Calculated properties

cubic neodymium hexaboride (Pm-3m) / HSE06+D3 / length of lattice vector a 4.083 Å [measured: a = 4.125 Å (polycrystal)]
naquite (iron monosilicide) / vdW-DF-cx / elastic stiffness coefficient c33 408 GPa / elastic stiffness coefficient c44 162 GPa / elastic stiffness coefficient c66 162 GPa [measured: C44 139.2 GPa (single crystal, 6.5 K, ultrasonic pulse-echo)]
hercynite (ferrous aluminate) / revPBE+D3 (remark: D3 may have made this false) / isotropic shear modulus 73.9 GPa / isotropic Young's modulus 196 GPa / polycrystalline Poisson's ratio ν 0.330 / elastic stiffness coefficient c11 253 GPa / elastic stiffness coefficient c12 162 GPa / elastic stiffness coefficient c13 162 GPa [measured: shear modulus 84 GPa (hercynite spinel), Poisson's ratio 0.324 (spinel, 298 K, Hill average from single-crystal constants, ultrasonic pulse), C11 266 GPa (single crystal, MHz ultrasonics), C12 182.5 GPa (single crystal, MHz ultrasonics)]
pyrite-type RuS2 (Pa-3), on the r2SCAN structure / r²SCAN with independent particles and HSE06's gap, where absorption reaches 1 per μm (remark: by direct transitions alone, 1.10 eV above the indirect gap) / calculated optical band gap energy 2.83 eV [measured: band gap 1.4 eV]